Computed values

## BaSrTi2O6 (space group Imm2), +2.4% biaxial strain in the (010) plane
DFT-PBE results
CBM effective mass: 0.90 m0

## β-tin(IV) nitride, [0001] axis strained uniaxially by +1%
CHGNet 0.3.0 (machine-learned potential) results
ΔE vs. the undeformed cell: 0.519 meV atom⁻¹
uniaxial stress (+ tensile, − compressive): 0.846 GPa

## Al2SSe, 2D sheet
DFT-PBEsol results
remark: doubtful
electron affinity: 4.02 eV

## MgPbS2 (space group R3m)
rev-vdW-DF2 results
remark: doubtful: the cell is unstable against strain in DFT
single-crystal elastic constant C11: 47.51 GPa
single-crystal elastic constant C12: 38.68 GPa
single-crystal elastic constant C13: 29.46 GPa
single-crystal elastic constant C33: 72.29 GPa
single-crystal elastic constant C44: -30.70 GPa

## rock-salt HfN (space group Fm-3m)
PET-OMat-S (machine-learned potential) results
cell volume per atom: 11.6 Å³ per atom
lab value: volume = 11.53 Å³/atom (diffraction)

## Ge2O8SiSn (space group C2/m), +1% uniaxial deformation along [001], cell otherwise fixed
PBE+D3(BJ) results
CBM effective mass: 0.24 m0

## HgSb2Si (space group R3m)
DFT (LDA) results
remark: doubtful: it includes the strain energy of another functional's geometry
E_f: 0.25 eV atom⁻¹

## Cs2O4SiSr (space group P-3m1)
MACE-MPA-0 (machine-learned potential) results
lowest zone-centre optic mode frequency (negative when imaginary): -336.9 cm⁻¹

## stannic oxide (space group P3121)
r2SCAN+D3(BJ) results
remark: doubtful: it includes the strain energy of another functional's geometry
E_f: -1.52 eV atom⁻¹
lab value: SnO2 (rutile, P42/mnm): formation enthalpy = -138.8 kcal/mol

## thallium bismuth selenide (space group R-3m), (0001) plane strained biaxially by -2.4%
DFT-PBEsol results
cell volume per atom: 28.2 Å³ per atom

## FeMn3Ni12 (space group P4/mmm)
PW91 results
net magnetic moment μ: 1.16 Bohr magnetons per atom

## In2S3, sheet
HSE06@PBE results
computed VBM–CBM gap: 1.82 eV